Computed values

With r²SCAN+U, we obtain for the sodium cobalt oxide NaCo₄O₅ (space group Pm) a largest atom-resolved magnetic moment of 2.59 μ_B, a saturation magnetisation μ_0M_s of 0.00 T and an energy gain of the FM state over the most stable alternative spin configuration of -56.3 meV per magnetic atom.
With r²SCAN, we obtain for the nickel scandium selenide NiScSe (space group Pnma) (nonmagnetic calculation) a density ρ of 6.59 g/cm^3, an E_coh of 4.61 eV per atom and a density of states at the Fermi level of 0.752 per eV per atom.
Calculations on (AsBr₃)₂(As₄O₄Se₂) (space group C2) with r²SCAN+D4 yield a net spin moment of 0.00 μB per atom.
Calculations on the magnesium vanadium oxide MgVO₃ (space group Cmcm) with r²SCAN+rVV10 yield a density ρ of 2.97 g/cm^3, an energy above the convex hull of competing phases of 24 meV atom⁻¹ and an E_coh of 5.89 eV per atom.
With PBEsol+DMFT at 600 K with J = 1.1 eV and a fixed double counting, we obtain for the Y-Co-Ni compound YCo₃Ni₂ (space group P6/mmm) (j: 1.1, double counting: fixed, kelvin: 600) a magnetic-ion character at the poorer band edge in DMFT, set to 0 if gapless or if a wide band determines the gap of 0.0 %.
With r²SCAN, we obtain for PbHfF6 (space group P21/m) an enthalpy of formation of -3.53 eV per atom.
Calculations on FeCrO₄ (iron(II) chromate) (space group Cmmm) with r²SCAN+U yield an enthalpy of formation of -1.65 eV per atom.
Calculations on the iron boride Fe₄B (space group P2₁/c) with r²SCAN yield a density ρ of 7.48 g/cm^3, an energy above the convex hull of competing phases of 48 meV atom⁻¹, an E_coh of 5.07 eV per atom and a density of states at the Fermi level of 0.49 per eV per atom. When Fe4B (amorphous) is measured, the density is 7388 kg/m³ (as-quenched).
With DD-r²SCANH with spin-orbit coupling, we obtain for ordered LiIn₀.₅Al₀.₅S₂ (space group I-4) a bandgap difference (lowest direct − fundamental, DD-r2SCANH) of 0.00 eV.
Calculations on ordered LiMg₀.₅Zn₀.₅P (space group P-4m2) with r²SCANh yield an enthalpy of formation of -0.78 eV per atom.
Calculations on tetragonal double perovskite strontium zinc tungstate with HSE06 yield a calculated direct band gap of 4.73 eV.
Calculations on the cesium silver iron fluoride CsAgFeF₆ (space group P4₁) with a study of an altermagnet's splitting in HSE06 (with r²SCAN+rVV10's k-mesh correction) (remark: from a coarse k-mesh) yield a HSE06 mean altermagnetic band splitting of 0.037 eV.
Calculations on the titanium iron gallium arsenide Ti₂Fe₄GaAs (space group P4/mmm) with r²SCAN yield a G of 140 GPa and a Young's modulus of 348 GPa.
With r²SCAN, we obtain for GdSi3 (space group Pm-3m) an enthalpy of formation of -0.12 eV per atom.
With r²SCAN, we obtain for the Ti-Nb-Mo-Cu compound Ti₆Nb₇Mo₃Cu₂ (space group P4mm) a density ρ of 7.60 g/cm^3, an energy above the convex hull of competing phases of 66 meV atom⁻¹, an E_coh of 5.46 eV per atom and a density of states at the Fermi level of 1.30 per eV per atom.
Calculations on Rb3Mo2Cl9 (space group R3m) with r²SCAN yield a calculated bandgap of 2.34 eV.
Calculations on gunningite (ZnSO₄·H₂O) with PBE yield a V/N of 10.4 Å³/atom. When it is measured, the volume is 9.83 Å³/atom (diffraction).
Calculations on KBiClF₇ (space group C2/m) (start: HSE06) with derived from G0W0@HSE06 yield a G₀W₀ quasiparticle gap opening relative to HSE06 of 3.40 eV.
With r²SCAN, we obtain for the rubidium cobalt zinc phosphide RbCoZnP₂ (space group I-4m2) a net spin moment of 0.00 μB per atom.
Calculations on Cu2BI5 (space group C2) with HSE06+D3 yield a calculated bandgap of 3.01 eV.
With r²SCAN, we obtain for the Mn-Ga compound MnGa₂ (space group P4/mmm) a G of 45 GPa and a Young's modulus of 114 GPa.
Calculations on NdBi2AuO4 (space group P4/mmm) with r²SCAN yield an enthalpy of formation of -1.78 eV per atom.
With r²SCAN, we obtain for the lithium lanthanum copper phosphide LiLaCu₂P₂ (space group P-3m1) a net spin moment of 0.00 μB per atom.
With r²SCAN+rVV10, we obtain for the Ba-Au-Bi compound Ba₂AuBi (space group Fm-3m) a compression modulus of 35 GPa.